Computed values

## KO3Br (R3m)
PBE results
volume: 18.6 Å³/atom
measured: volume 16.95 Å³/atom (diffraction)